Calculated properties

With PBEsol, we obtain for Mg substituting for Li in ferroelectric LiTaO3 [R3c] (1 in 8) a calculated largest gap near E$_{F}$ of 3.612 eV and a calculated gap between the highest occupied and lowest unoccupied levels of 0.000 eV. Experimentally, undoped LiTaO3 (R3c) has a band gap of 4.8 eV (powder, UV-vis diffuse reflectance).

With r2SCAN+rVV10, we obtain for As substituting for Te ($\mathrm{As_{Te}}$) in a sheet of MoTe$_{2}$ (12.5% As) a calculated largest gap near E$_{F}$ of 0.552 eV and a calculated gap between the highest occupied and lowest unoccupied levels of 0.176 eV.

Calculations on monoclinic Sn$_{4}$SiGe$_{3}$ [#6] with PBEsol yield a cell parameter a of 6.092 Å, a cell length b of 4.301 Å and a lattice parameter c of 8.582 Å.

With PBEsol, we obtain for cubic Zr$_{4}$CN$_{3}$ [#221] a cell parameter a of 4.580 Å.

With PBEsol, we obtain for the (001) surface of galena (PbS) [Fm-3m] (9.0 Å film) an EA of 3.7 eV. In the lab, PbS (Fm-3m) shows an electron affinity of 4.6 eV (300 K).

Calculations on a neutral missing Ga atom ($\mathrm{v_{Ga}}$) (site 5 of 5) in monoclinic InGa$_{5}$Te$_{6}$ [#8] (36-atom cell, from the pure elements) with LDA (remark: doubtful: it includes the strain energy of another functional's geometry) yield a formation energy E$_{f}$ of 2.3 eV.

With RPBE, we obtain for tetragonal Mo$_{5}$B$_{2}$Si [#140] a mean density of states in a window of roughly ±0.4 eV centred on E$_{F}$ of 0.612 states/eV per atom.

With PBE+rVV10L, we obtain for Ge substituting for Ga ($\mathrm{Ge_{Ga}}$) (site 2 of 5) in monoclinic Ga$_{5}$Al$_{2}$As$_{7}$ [#8] (1 in 15) (remark: doubtful: it includes the strain energy of another functional's geometry) a ΔE$_{sub}$ of 1.1 eV.

With PBE, we obtain for Heusler Ni$_{2}$MnSn a magnetic moment of 1.0 Bohr magnetons per atom. When Ni2MnSn (Fm-3m) is measured, the saturation moment per atom is 1.002 μB (low-temperature magnetization).

Calculations on rhombohedral BiSbSTe$_{2}$ [#160] with LDA yield a hole conductivity effective mass (directional harmonic mean) of 0.118 m_0.

Calculations on tetragonal Sn$_{3}$Si$_{5}$ [#121] with rVV10 (remark: doubtful: it includes the strain energy of another functional's geometry) yield an E$_{form}$ of 0.5 eV atom⁻¹.

Calculations on rhombohedral Cd$_{8}$Se$_{4}$TeS$_{3}$ [#160] with PET-OMAD-S (machine-learned potential) yield an E$_{form}$ of -0.6 eV atom⁻¹.